Cd₅ZnSSe₅ (Pm, no. 6) by Stillinger-Weber (force field) => bulk modulus 58 GPa
In₄Ga₃Sb₇ (R3m, no. 160), R3m-ordered, unlike-pair fraction 29% by PET-OMAD-S (machine-learned potential) => bulk modulus 44 GPa
Au (gold) (Fm3̄m, no. 225) by DFT (r2SCAN) => bulk modulus 154 GPa; vs experiment: bulk modulus = 167 GPa (fcc, ultrasonic)
W2MnFe (P4/mmm) by PET-OMat-S (machine-learned potential) => bulk modulus 233 GPa